Computed values

Experiment gives In0.5Ga0.5N (alloy, wurtzite, P63mc) a band gap of 1.75 eV (film, 295 K, optical absorption). HSE06@PBE gives GaInN2 [Ima2] a calculated band-gap energy of 1.09 eV.
When unstrained H2 (solid, P63/mmc) is measured, the band gap is 15.0 eV (solid molecular hydrogen). rSCAN gives H [Cmmm] (+1.5% shear strain between [010] and [100]) a calculated band-gap energy of 8.72 eV.
MACE-MPA-0 (machine-learned potential) gives PtCoBaAs2 [I-4m2] (remark: not the ground state; without LO-TO splitting) a highest-frequency Γ mode without LO–TO splitting of 189 cm⁻¹.
rev-vdW-DF2 gives SnMnN2 [P3m1] (+0.75% biaxial strain in the (0001) plane) a V/N of 14.9 Å^3/atom.
PBE gives a sheet of W2SeTe3 (remark: doubtful) an EA of 3.46 eV.
vdW-DF-cx gives Al3B5N8 [Pmm2] (at 3 GPa) a calculated Eg^dir of 3.058 eV.
PBEsol predicts that Sn2CGe [Cm] has a formation enthalpy of 0.62 eV per atom.
PBE gives SiIn [Fm-3m] a DOS within ~0.2 eV of EF of 0.505 states/eV per atom, an average Fermi velocity of 12.01 10⁵ m/s and a relative energy vs. the I-4m2 polymorph of 2.14 meV atom⁻¹.
PBE predicts that GeHf2O6 [C222] (+1.5% biaxial strain in the (100) plane) has a strain energy per atom of 2.409 meV atom⁻¹ and a mean biaxial stress (tension positive) of 1.242 GPa.
In the lab, KAuC2N2 (R-3) shows a volume of 22.41 Å³/atom (diffraction). PBEsol gives KAuC2N2 [R-3] a V/N of 21.8 Å^3/atom.
When unstrained GaP (F-43m) is measured, the volume is 20.24 Å³/atom (diffraction). MACE-MPA-0 (machine-learned potential) predicts that GaP (+2.4% biaxial strain in the (001) plane) has a V/N of 21.3 Å^3/atom.
PBE gives BaCs4Br6 [R-3c] (+2.4% uniaxial strain along [11-20]) a ⟨ε⊥⟩ of -0.681 %.
LDA predicts that In3AuNi2 [Cccm] (at 5 GPa) has a calculated band-gap energy of 0.00 eV.
In experiments on Ta2O5 (rhombic), the density is 8.2 g/cm³. PBEsol gives Ta2O5 [Pmm2] a lattice parameter a of 3.834 angstrom, a unit-cell edge length b of 7.310 angstrom, a unit cell dimension c of 6.188 angstrom, a mass density of 8.461 g/cm3, a mean nearest-neighbour distance of 1.934 angstrom and a smallest first-neighbour distance of oxygen of 1.921 angstrom.
r2SCAN predicts that Mg2Zn2S3Se [P3m1] has a V/N of 21.9 Å^3/atom.
In the lab, KAsO3 (P21/c) at ambient pressure shows a volume of 17.39 Å³/atom (300 K, diffraction). PBE predicts that KAsO3 [Fd-3m] (at 4 GPa) has a V/N of 12.4 Å^3/atom.
rigid-ion Morse (force field) predicts that Mg2ZnO3 [I4/mmm] (+0.8% biaxial strain in the (001) plane) has a V/N of 9.5 Å^3/atom.
rev-vdW-DF2 predicts that PtLi2O2 [Immm] has a bulk modulus K of 92 GPa.
PBEsol predicts that TiNbN2 [P4/mmm] (-1% biaxial strain in the (100) plane) has a V/N of 9.8 Å^3/atom.
r2SCAN predicts that Al4PtCuCo2 [P1] (+1.6% uniaxial strain along [001]) has a lattice parameter a of 4.645 angstrom, a unit-cell edge length b of 4.660 angstrom, a unit cell dimension c of 4.764 angstrom, a mass density of 7.800 g/cm3, a mean nearest-neighbour distance of 2.412 angstrom and a smallest first-neighbour distance of platinum of 2.477 angstrom.
PBEsol predicts that NbScO4 [P-4m2] has a lattice parameter a of 3.480 angstrom, a unit cell dimension c of 5.155 angstrom, a mass density of 5.369 g/cm3 and a mean nearest-neighbour distance of 2.003 angstrom.
PBE+U predicts that V2NiSr3O9 [P-3m1] has a lattice parameter a of 5.524 angstrom and a unit cell dimension c of 6.793 angstrom.
PBEsol gives PdGe2 [I4/mcm] a formation enthalpy of -0.23 eV per atom.
rSCAN predicts that VLaNaO4 [I4mm] (spins ferromagnetic) has a magnetization M of 0.14 μ_B/atom.